AlTi$_{2}$TaN$_{4}$ [P6$_{3}$/mmc, no. 194]
functional: PBEsol
volume: 9 Å³ per atom

Zr$_{12}$Au$_{4}$C$_{9}$Bi$_{6}$ [P$\bar{3}$1m, no. 162]
functional: r2SCAN
volume: 19 Å³ per atom

Co9Ga8Sn2 [P4/mmm]
functional: r2SCAN
volume: 13 Å³ per atom

BaMg2O3 [Immm]
functional: r2SCAN
volume: 13 Å³ per atom

V$_{4}$Os [P4$_{2}$/m, no. 84]
functional: r2SCAN
volume: 13 Å³ per atom

Bi$_{2}$MoO$_{5}$Cl$_{2}$ [P2/c, no. 13]
functional: r2SCAN+rVV10
volume: 17 Å³ per atom

LaYN$_{2}$ [Pna2$_{1}$, no. 33]
functional: r2SCAN
volume: 20 Å³ per atom

CsTaS$_{3}$ [Cmc2$_{1}$, no. 36]
functional: r2SCAN+rVV10
volume: 28 Å³ per atom

LiZr$_{2}$N$_{3}$ [P3$_{1}$12, no. 151]
functional: r2SCAN
volume: 12 Å³ per atom

ordered Mg$_{0.5}$Zn$_{0.5}$Te [P$\bar{4}$m2, no. 115]
functional: r2SCAN+rVV10
volume: 31 Å³ per atom

Zr3Ir [P4/mmm]
functional: r2SCAN
volume: 20 Å³ per atom
observed: Zr3Ir (I-42m): volume = 20.59 Å³/atom (diffraction)

Zr$_{5}$TaC$_{6}$ [C2/m, no. 12]
functional: r2SCAN
volume: 13 Å³ per atom

trirutile nickel antimonate
functional: r2SCAN+U
volume: 11 Å³ per atom

Zr$_{4}$GaC$_{3}$ [P6$_{3}$/mmc, no. 194]
functional: r2SCAN
volume: 15 Å³ per atom

Ba3MoO6 [P1]
functional: r2SCAN
volume: 16 Å³ per atom

Mn$_{2}$RuAg [I4/mmm, no. 139]
functional: r2SCAN
volume: 15 Å³ per atom

pyrochlore yttrium ruthenate
functional: r2SCAN
volume: 12 Å³ per atom

Pd$_{5}$Pt$_{3}$As$_{16}$ [P$\bar{1}$, no. 2], non-spin-polarized
functional: r2SCAN+rVV10
volume: 18 Å³ per atom

WBSe$_{3}$ [P$\bar{3}$m1, no. 164]
functional: rev-vdW-DF2
volume: 19 Å³ per atom

Li3Cd4SbTe8 [P-4]
functional: r2SCAN+rVV10
volume: 33 Å³ per atom

Rb$_{2}$Ir$_{3}$Pt$_{7}$Si$_{5}$ [C2, no. 5]
functional: PBEsol
volume: 18 Å³ per atom

Ca$_{27}$Po$_{2}$S$_{25}$ [Immm, no. 71]
functional: r2SCAN
volume: 24 Å³ per atom

CaSnSiO5 [C2/c]
functional: r2SCAN
volume: 12 Å³ per atom
observed: volume = 12.17 Å³/atom (diffraction)

Ba2As [R-3m]
functional: r2SCAN+rVV10
volume: 50 Å³ per atom
observed: Ba2As (I4/mmm): volume = 38.07 Å³/atom (diffraction)

Mn$_{2}$TiSi$_{4}$O$_{12}$ [P$\bar{1}$, no. 2]
functional: r2SCAN+U+rVV10
volume: 12 Å³ per atom

Fe$_{15}$Pd$_{44}$B [P4/m, no. 83]
functional: r2SCAN
volume: 14 Å³ per atom

Ta$_{2}$NbN$_{3}$ [P$\bar{6}$2m, no. 189]
functional: r2SCAN
volume: 11 Å³ per atom

TmLuO$_{2}$(O$_{2}$) [P2$_{1}$/m, no. 11]
functional: r2SCAN+rVV10
volume: 12 Å³ per atom

LiSr3AlSb2Se2 [P2/m]
functional: r2SCANh
volume: 29 Å³ per atom

LiTa$_{2}$N$_{3}$ [Pmmn, no. 59]
functional: r2SCAN
volume: 10 Å³ per atom

Si$_{5}$O(AsO$_{4}$)$_{6}$ [R$\bar{3}$, no. 148]
functional: r2SCAN
volume: 13 Å³ per atom

Ta$_{4}$SiTe$_{4}$ [Pbam, no. 55]
functional: r2SCAN
volume: 28 Å³ per atom
observed: volume = 25.67 Å³/atom (diffraction)